Crystal; Space group; Case; measured; Method; Remark; Result
tin silicide (SnSi5); I-4m2, no. 119; +3% biaxial strain in the (001) plane; -; r2SCAN; -; "a 4.090 Å; cell length c 16.55 Å; crystallographic density D_x 3.109 g cm⁻³; nearest-neighbor distance averaged over all atoms 2.441 Å; minimum distance from Si to its nearest neighbors 2.413 Å; longest Si bond length in the first coordination shell 2.573 Å"
zincblende ZnS; -; +0.75% uniaxial strain along [111]; "unstrained ZnS (zinc blende, F-43m): a = 5.42 Å (300 K); unstrained ZnS (β, F-43m): density 4.09 g/cm³ (300 K)"; PBEsol; -; "a 5.359 Å; crystallographic density D_x 4.206 g cm⁻³; nearest-neighbor distance averaged over all atoms 2.319 Å; minimum distance from Zn to its nearest neighbors 2.319 Å; longest Zn bond length in the first coordination shell 2.324 Å"
half-Heusler SnNiTi; -; at 7.5 GPa; "SnNiTi (AgAsMg type, F-43m) at ambient pressure: density 7.14 g/cm³ (powder, X-ray density); SnNiTi (half-Heusler, F-43m) at ambient pressure: a = 5.94 Å"; r2SCAN; -; "a 5.812 Å; crystallographic density D_x 7.622 g cm⁻³; nearest-neighbor distance averaged over all atoms 2.517 Å; minimum distance from Ti to its nearest neighbors 2.517 Å; longest Ti bond length in the first coordination shell 2.517 Å; ΔV/V_0 -4.806 %"
zincblende HgS; -; -; a = 5.852 Å (β), density 7.73 g/cm³ (β, 298 K); PBEsol; -; "a 5.889 Å; crystallographic density D_x 7.567 g cm⁻³; nearest-neighbor distance averaged over all atoms 2.550 Å; shortest Hg nearest-neighbor distance 2.550 Å"
magnesite (MgCO3); R-3c, no. 167; -; a = 4.633, c = 15.016 Å (magnesite, synthetic), density 3.037 g/cm³ (magnesite, given as specific gravity); PBEsol; -; "a 4.649 Å; cell length c 14.88 Å; crystallographic density D_x 3.016 g cm⁻³; nearest-neighbor distance averaged over all atoms 1.454 Å; minimum distance from C to its nearest neighbors 1.293 Å; longest C bond length in the first coordination shell 1.293 Å"
SiO2; Cc, no. 9; at 6 GPa; "SiO2 (Cc): a = 18.54, b = 4.99, c = 23.83 Å (X-ray diffraction, on the paper's own axes); SiO2 (tridymite, Cc) at ambient pressure: density 2.3 g/cm³"; r2SCAN; -; "a 4.860 Å; b-axis length 7.933 Å; cell length c 7.816 Å; crystallographic density D_x 2.662 g cm⁻³; nearest-neighbor distance averaged over all atoms 1.599 Å; minimum distance from O to its nearest neighbors 1.591 Å"
2H-Ge; -; at 6 GPa; "Ge (P63/mmc): a = 3.986, c = 6.577 Å (nanostructure, synchrotron X-ray diffraction); Ge (fcc, Fd-3m) at ambient pressure: density 5.32 g/cm³ (293 K)"; PBEsol; -; "a 3.897 Å; cell length c 6.430 Å; crystallographic density D_x 5.704 g cm⁻³; nearest-neighbor distance averaged over all atoms 2.392 Å; minimum distance from Ge to its nearest neighbors 2.392 Å; longest Ge bond length in the first coordination shell 2.404 Å"
D022 Al3V; I4/mmm, no. 139; +4.5% uniaxial strain along [110]; unstrained Al3V (tetragonal, I4/mmm): a = 3.78, c = 8.322 Å; r2SCAN; -; "a 3.825 Å; cell length c 8.176 Å; crystallographic density D_x 3.665 g cm⁻³; nearest-neighbor distance averaged over all atoms 2.642 Å; minimum distance from V to its nearest neighbors 2.642 Å; longest V bond length in the first coordination shell 2.799 Å"
K2PdF4; P4/mmm; -; -; r2SCAN; doubtful; a 6.082 Å
NaCl-type BaS; -; -; a = 6.35 Å (rock salt, 298 K), density 4.25 g/cm³ (given as specific gravity); PBEsol; -; "a 6.343 Å; crystallographic density D_x 4.409 g cm⁻³; nearest-neighbor distance averaged over all atoms 3.172 Å; average distance d_avg from Ba to the 6 nearest atoms 3.172 Å"
γ′-Co3Ta; -; -; a = 3.647 Å (295 K), density 12.25 g/cm³ (α, Cu3Au type, X-ray density, metastable phase, X-ray diffraction); PBEsol; -; "a 3.589 Å; crystallographic density D_x 12.85 g cm⁻³; nearest-neighbor distance averaged over all atoms 2.538 Å"
NaIn; Fd-3m; -; a = 7.312 Å (NaTl type (B32)), density 4.7 g/cm³ (B32); PBEsol; -; "a 7.312 Å; crystallographic density D_x 4.683 g cm⁻³; nearest-neighbor distance averaged over all atoms 3.166 Å"
Ti-Cu-Al compound TiCu2Al; P4mm, no. 99; -; -; PBEsol; -; "a 2.919 Å; cell length c 6.289 Å; crystallographic density D_x 6.259 g cm⁻³; nearest-neighbor distance averaged over all atoms 2.525 Å"
γ-CuBr; -; -; a = 5.69 Å (γ, 298 K), density 5.137 g/cm³ (γ, 289 K, pycnometry); r2SCAN; -; "a 5.658 Å; crystallographic density D_x 5.262 g cm⁻³; nearest-neighbor distance averaged over all atoms 2.450 Å"
alpha-Sc; -; at 3 GPa; "Sc (P63/mmc) at ambient pressure: a = 3.309, c = 5.273 Å; Sc (α, P63/mmc) at ambient pressure: density 2.99 g/cm³ (293 K)"; PBEsol; -; "a 3.228 Å; cell length c 4.998 Å; crystallographic density D_x 3.311 g cm⁻³; nearest-neighbor distance averaged over all atoms 3.117 Å; minimum distance from Sc to its nearest neighbors 3.117 Å; longest Sc bond length in the first coordination shell 3.228 Å"
NiTiGe half-Heusler; -; -; NiTiGe (NiTiSi type, Pnma): density 7.11 g/cm³ (293 K, X-ray density, X-ray diffraction); PBEsol; -; "a 5.592 Å; crystallographic density D_x 6.808 g cm⁻³; nearest-neighbor distance averaged over all atoms 2.421 Å"
sphalerite-type CdSe; -; at 1 GPa; CdSe (sphalerite, F-43m) at ambient pressure: a = 6.05 Å (298 K), density 5.674 g/cm³; PBEsol; -; "a 6.045 Å; crystallographic density D_x 5.755 g cm⁻³; nearest-neighbor distance averaged over all atoms 2.618 Å; minimum distance from Se to its nearest neighbors 2.618 Å; longest Se bond length in the first coordination shell 2.618 Å; ΔV/V_0 -1.806 %"
C; R-3m, no. 166; at 1 GPa; C (hex, P63/mmc) at ambient pressure: density 2.26 g/cm³; rev-vdW-DF2; -; "a 2.463 Å; cell length c 19.99 Å; crystallographic density D_x 2.280 g cm⁻³; nearest-neighbor distance averaged over all atoms 1.422 Å; minimum distance from C to its nearest neighbors 1.422 Å; longest C bond length in the first coordination shell 1.422 Å"
Ti-Al compound TiAl2; I4/mmm, no. 139; -; TiAl2 (I41/amd): density 3.512 g/cm³ (X-ray density); PBEsol; -; "a 2.859 Å; cell length c 11.66 Å; crystallographic density D_x 3.548 g cm⁻³; nearest-neighbor distance averaged over all atoms 2.782 Å"
GaAlN2; R3m; -; -; PBEsol; -; "a 3.138 Å; cell length c 15.37 Å; crystallographic density D_x 4.741 g cm⁻³; nearest-neighbor distance averaged over all atoms 1.905 Å; minimum distance from Al to its nearest neighbors 1.889 Å; longest Al bond length in the first coordination shell 1.908 Å"
Li; Im-3m; at 1 GPa; Li (Im-3m) at ambient pressure: a = 3.478 Å (20 K, diffraction), density 0.534 g/cm³ (specific gravity); PBEsol; -; "a 3.359 Å; crystallographic density D_x 0.608 g cm⁻³; nearest-neighbor distance averaged over all atoms 2.909 Å; minimum distance from Li to its nearest neighbors 2.909 Å; longest Li bond length in the first coordination shell 2.909 Å; ΔV/V_0 -6.347 %"
wurtzite ZnTe; P63mc; +2.4% uniaxial strain along [0001]; "unstrained ZnTe (hexagonal high-temperature form, P63mc): a = 4.31, c = 7.09 Å (high-temperature form, above 430 C); unstrained ZnTe (zincblende, F-43m): density 5.636 g/cm³"; PBEsol; -; "a 4.248 Å; cell length c 7.197 Å; crystallographic density D_x 5.699 g cm⁻³; nearest-neighbor distance averaged over all atoms 2.627 Å; minimum distance from Zn to its nearest neighbors 2.627 Å; longest Zn bond length in the first coordination shell 2.658 Å"
BaAlGeH; P3m1; +2% biaxial strain in the (0001) plane; unstrained BaAlGeH (P3m1): a = 4.345 Å (powder diffraction); PBEsol; -; "a 4.416 Å; cell length c 5.020 Å; crystallographic density D_x 4.660 g cm⁻³; nearest-neighbor distance averaged over all atoms 2.170 Å; minimum distance from Ge to its nearest neighbors 2.583 Å; longest Ge bond length in the first coordination shell 2.583 Å"
AlB2-type MgB2; P6/mmm; -; a = 3.086, c = 3.522 Å (hexagonal), density 2.57 g/cm³; PBEsol; -; "a 3.067 Å; cell length c 3.489 Å; crystallographic density D_x 2.683 g cm⁻³; nearest-neighbor distance averaged over all atoms 2.009 Å; average distance d_avg from Mg to the 12 nearest atoms 2.486 Å"